Calculated properties

Within WC, Pb2ZrSnO6 (Pmm2, orthorhombic) (ε_biax = +2% in the (001) plane, all other strains zero) (remark: doubtful) is found to have a directionally averaged hole effective mass (harmonic mean) of 1.750 mₑ.
Within HSEsol+SOC, ZrTaN2 (Pmma, orthorhombic) is found to have a mean atomic volume of 10.9 Å^3/atom.
Within r²SCAN+D3(BJ), Ti2MoS4Se2 (Cm, monoclinic) is found to have a crystal density of 4.582 g cm⁻³, an average distance from each atom to its closest neighbor of 2.425 Å, a cell parameter a of 17.53 Å, a lattice parameter b of 3.351 Å, a c-axis length of 5.895 Å and a conventional-cell β of 90.14 °.
Within MEAM (force field), VCo (Pm-3m, cubic) (+3% strain applied along the [111] axis) is found to have a strain energy of 6.777 meV atom⁻¹ and an axial stress under uniaxial loading (tensile positive) of 6.390 GPa.
Within PBEsol, CsTlIn2Cl4 (P2/m, monoclinic) is found to have a K0 of 21 GPa.
Within GLLB-SC, C7H3IN4 (P21, monoclinic) (remark: doubtful) is found to have an electron effective mass of 7.50 mₑ.
LaCuO3 (R-3c) was studied in r2SCAN, where its cell parameter a equals 5.496 Å, its c-axis length equals 13.16 Å, its crystal density equals 7.247 g cm⁻³ and its average distance from each atom to its closest neighbor equals 2.053 Å. Experimentally, it has a = 5.499, c = 13.217 Å (diffraction).
Within PBEsol, MgY2SiSe6 (R-3) is found to have an electron effective mass of 0.25 mₑ.
Rb2SnClBr5 (I4mm, tetragonal) was studied in PET-OMAD-S (machine-learned potential), where its mean atomic volume equals 32.7 Å^3/atom.
Within PBEsol, Co2B3 (P63/mmc) is found to have an E_form of -0.19 eV atom⁻¹.
Within PBEsol, W2RuAl3 (R-3m, rhombohedral) is found to have a density of states within about 0.2 eV of the Fermi energy of 0.508 states/eV per atom.
RaAgSH (P4/nmm) was studied in r2SCAN, where its K0 equals 45 GPa.
Within r2SCAN, khatyrkite (Al2Cu) is found to have a density of states within about 0.2 eV of the Fermi energy of 0.317 states/eV per atom, a shear modulus (VRH average) of 43.86 GPa, a Young's modulus (Voigt–Reuss–Hill average) of 116.6 GPa, a C11 of 189.1 GPa, a C12 of 85.72 GPa and a C13 of 68.66 GPa. Experimentally, it has a shear modulus of 41.4 GPa (4.2 K, ultrasonic pulse-echo) and a Young's modulus of 103 GPa.
Within HSE06, Y3ScO6 (R-3) is found to have a cell parameter a of 9.421 Å, a c-axis length of 10.96 Å, a crystal density of 4.823 g cm⁻³, an average distance from each atom to its closest neighbor of 2.150 Å, a shortest Sc–X distance (X in the first shell) of 2.103 Å and a maximum first-shell Sc–neighbour separation r_max of 2.141 Å.
Co2BO3F (R-3c, rhombohedral) was studied in PET-OMat-S (machine-learned potential) (remark: not the ground state), where its mean atomic volume equals 16.7 Å^3/atom.
Within WC, caesium lead bromide (Cmcm, orthorhombic) (+1% strain applied along the [100] axis) is found to have a calculated direct band gap of 2.764 eV.